Formula  Space group  System  measured  Theory  Calculated band gap [eV]
ordered W0.75Mo0.25S2  -  2D sheet, +1% in-plane uniaxial strain perpendicular to the shortest lattice vector  -  GFN1-xTB (tight binding)  1.84
double perovskite Ba2ScTaO6  -  -  band gap 4.66 eV (powder, diffuse reflectance)  HSE03  4.38
NaLiBi2O6  R3  -  -  HSE06@PBE  1.58
tin carbide (SnC)  P63mc  -  -  PBE  1.23